{"compound": "HfGeO4", "space_group": "P-4m2", "system": "on the lattice of HfZrO4", "method": "DFT-PBE", "mean NN distance [Å]": 2.009, "⟨d_NN⟩ (Ge site, 4-fold coordination) [Å]": 1.998}
{"compound": "FeVO3", "space_group": "R3c", "system": "+1.5% biaxial strain in the (0001) plane", "lab value": "unstrained FeVO3 (phase not stated): saturation moment per atom 0.03 μB (4.2 K, at 11 kG, weak net moment, vibrating coil magnetometer)", "method": "DFT-PBEsol", "remark": "doubtful", "net magnetic moment μ [μB per atom]": 0.6}
{"compound": "tetragonal SnZnCu₂Se₄", "space_group": "I4̄2m, tetragonal", "system": "under 2 GPa", "method": "MACE-MPA-0 (machine-learned potential)", "lowest q = 0 optical phonon frequency ν_opt (minus sign if imaginary) [cm^-1]": 53.37}
{"compound": "monoclinic NbTaAl₂O₈", "space_group": "Cm, monoclinic", "system": "under uniaxial strain of +1% in the [100] direction", "method": "PET-MAD-S 1.6 (machine-learned potential)", "V/N [Å³ per atom]": 12}
{"compound": "α-quartz-type GaAsO₄", "space_group": "P3₁21, trigonal", "system": "under uniaxial strain of -2.4% in the [112̄0] direction", "method": "HSE06@PBE", "theoretical smallest direct gap [eV]": 5.182}
{"compound": "monoclinic Sn₄AsF₄Cl", "space_group": "Cm, monoclinic", "system": "+1% isotropic strain within the (010) plane", "method": "vdW-DF2", "theoretical smallest direct gap [eV]": 0.746}
{"compound": "calcite-type InBO₃", "space_group": "R3̄c, rhombohedral", "system": "-3% isotropic strain within the (101̄0) plane", "method": "DFT-PBEsol", "electron band mass [m₀]": 0.44}
{"compound": "tetragonal CoLa₂O₄", "space_group": "I4/mmm, tetragonal", "method": "SevenNet-l3i5 (machine-learned potential)", "lowest q = 0 optical phonon frequency ν_opt (minus sign if imaginary) [cm^-1]": 39.53}
{"compound": "rhombohedral PbSiP₂", "space_group": "R3m, rhombohedral", "method": "PET-OMAD-S+D3(BJ) (machine-learned potential)", "remark": "without LO-TO splitting", "maximum zone-center phonon frequency (no LO-TO splitting) [cm^-1]": 521}
{"compound": "rock-salt InSb", "lab value": "InSb (F-43m): volume 34.12 Å³/atom (diffraction)", "method": "DFT-PBE", "V/N [Å³ per atom]": 29}
{"compound": "trigonal Ta₃Ba₂KO₉", "space_group": "P3̄m1, trigonal", "method": "MACE-MPA-0 (machine-learned potential)", "bulk modulus B [GPa]": 167}
{"compound": "tetragonal NbVO₄", "space_group": "I4̄m2, tetragonal", "method": "DFT-PBE", "remark": "doubtful: it includes the strain energy of another functional's geometry", "heat of formation [eV per atom]": -2.5}
{"compound": "hexagonal CuCsBr₃", "space_group": "P6₃/mmc, hexagonal", "method": "DFT-PBE", "net magnetic moment μ [μB per atom]": 0.2}
{"compound": "Pd3Au3Sn2", "space_group": "R3m", "method": "PET-OMat-S (machine-learned potential)", "heat of formation [eV per atom]": -0.2}
{"compound": "tetragonal Ir₂Pb₂O₅", "space_group": "P4/mmm, tetragonal", "method": "SCAN", "density of states within about 0.2 eV of the Fermi energy [states/eV per atom]": 0.466, "spin polarization near the Fermi level [%]": -48.03, "largest on-site spin moment [μB]": 0.723}
{"compound": "trigonal PbGe₇", "space_group": "P3m1, trigonal", "method": "r2SCAN+SOC", "density of states within about 0.2 eV of the Fermi energy [states/eV per atom]": 0.119}
{"compound": "hexagonal HgPbSeTe", "space_group": "P6₃mc, hexagonal", "system": "+0.8% isotropic strain within the (0001) plane", "method": "PBE+D3(BJ)", "remark": "without LO-TO splitting", "maximum zone-center phonon frequency (no LO-TO splitting) [cm^-1]": 156}
{"compound": "tetragonal Nb₂Ta₃Hf₂C₇", "space_group": "I4mm, tetragonal", "system": "+1% isotropic strain within the (001) plane", "method": "DFT-PBEsol", "density of states within about 0.4 eV of the Fermi energy [states/eV per atom]": 0.305, "strain energy E_s [meV/atom]": 5.228, "mean in-plane stress (negative in compression) [GPa]": 7.272}
{"compound": "corundum-type Ga₂O₃", "system": "under uniaxial strain of -1% in the [0001] direction", "method": "DFT-r2SCAN", "average transverse strain [%]": 0.232}
{"compound": "hexagonal ZnMgSi", "space_group": "P6̄m2, hexagonal", "method": "PET-MAD-S 1.6 (machine-learned potential)", "remark": "doubtful: it relaxed to a cell whose proportions differ from the given one's by over 8%", "bulk modulus B [GPa]": 57}
{"compound": "orthorhombic Ti₂CaS₄", "space_group": "Imma, orthorhombic", "method": "DFT-PBEsol", "net magnetic moment μ [μB per atom]": 0.3}
{"compound": "Ca3ZnF8", "space_group": "Cmmm", "method": "DFT-HSE06", "theoretical bandgap [eV]": 8.0}
{"compound": "rhombohedral HfMg₂SiO₆", "space_group": "R3, rhombohedral", "system": "under uniaxial strain of +1.2% in the [0001] direction", "method": "DFT-PBE", "strain energy E_s [meV/atom]": 0.837, "uniaxial stress (+ tensile, − compressive) [GPa]": 2.517}
{"compound": "tetragonal Au₄CsSe₃", "space_group": "P4/mmm, tetragonal", "method": "DFT (LDA)", "heat of formation [eV per atom]": -0.1}
{"compound": "W2MoCrN4", "space_group": "P-3m1", "system": "-2% uniaxial strain along [0001]", "method": "DFT-r2SCAN", "remark": "doubtful: the average over energy may be far from the value at the Fermi level itself, and can even change the other way", "density of states within about 0.2 eV of the Fermi energy [states/eV per atom]": 0.429}
{"compound": "K5RbS6", "space_group": "Amm2", "system": "-1.5% biaxial strain in the (100) plane", "method": "DFT-PBE", "V/N [Å³ per atom]": 32}
{"compound": "trigonal Ti₂ZrN₃", "space_group": "P3̄m1, trigonal", "system": "P3m1 ordering, 17% unlike pairs", "method": "optB86b-vdW", "remark": "doubtful: it includes the strain energy of another functional's geometry", "heat of formation [eV per atom]": -1.9}
{"compound": "tetragonal TaCrN₂", "space_group": "P4/mmm, tetragonal", "method": "MACE-MPA-0 (machine-learned potential)", "heat of formation [eV per atom]": -0.7}
{"compound": "trigonal Ga₃AsSb₂", "space_group": "P3m1, trigonal", "system": "+2% isotropic strain within the (0001) plane", "method": "DFT (LDA)", "V/N [Å³ per atom]": 27}
{"compound": "Zn8Se2Te3S3", "space_group": "Pm", "method": "Stillinger-Weber (force field)", "V/N [Å³ per atom]": 24}
{"compound": "half-Heusler FeTaSb", "method": "DFT-PBEsol", "elastic stiffness constant C44 [GPa]": 80.90, "Poisson's ratio (Hill)": 0.287, "longitudinal wave velocity of the polycrystalline aggregate [km/s]": 5.243, "speed of sound (shear waves, polycrystal) [km/s]": 2.865, "θ_D from elastic constants [K]": 369.8}
{"compound": "FeAg", "space_group": "Cmmm", "method": "DFT-PBE", "remark": "doubtful", "spin polarization near the Fermi level [%]": -62.63}